r²SCAN run on hcp palladium (remark: doubtful) finished: electronic density of states at the Fermi level N(EF) = 2.282 states/eV per atom
GGA-PBEsol run on Ge5Si2C3 (Cm), at 8 GPa finished: cell volume per atom = 13.1 A^3/atom
GGA-PBEsol run on In3Al5P8 (P3m1) finished: cell volume per atom = 22.2 A^3/atom
r²SCAN run on YSc2InN4 (P4/mmm) finished: theoretical Eg (direct) = 0.710 eV
rigid-ion Morse (force field) run on SrBaO2 (R-3m), at 4 GPa finished: elastic constant C44 = 63.36 GPa
LDA run on RbFeCl3 (P6_3/mmc), -1% isotropic strain within the (0001) plane finished: magnetic moment = 0.80 Bohr magnetons per atom
PET-OMat-S (machine-learned potential) run on GaSe, sheet finished: average in-plane Young's modulus of the sheet = 58.92 N/m
GGA-PBE run on ScGaAl2N4 (Cm), -3% uniaxial strain along [010] finished: electron band mass = 0.28 m₀
GGA-PBE run on HgSiN2 (P3m1) (remark: without LO-TO splitting) finished: ω_max(Γ) = 1021 1/cm
revTPSS run on Hf3C2N (C2/m) finished: theoretical Eg = 0.00 eV
MACE-MPA-0 (machine-learned potential) run on titanium carbide (TiC) (P-6m2) finished: cell volume per atom = 10.7 A^3/atom; vs measured: TiC (Fm-3m): volume 10.13 Å³/atom (diffraction)
PW91 run on PbB2SnO6 (R-3) finished: electron band mass = 0.52 m₀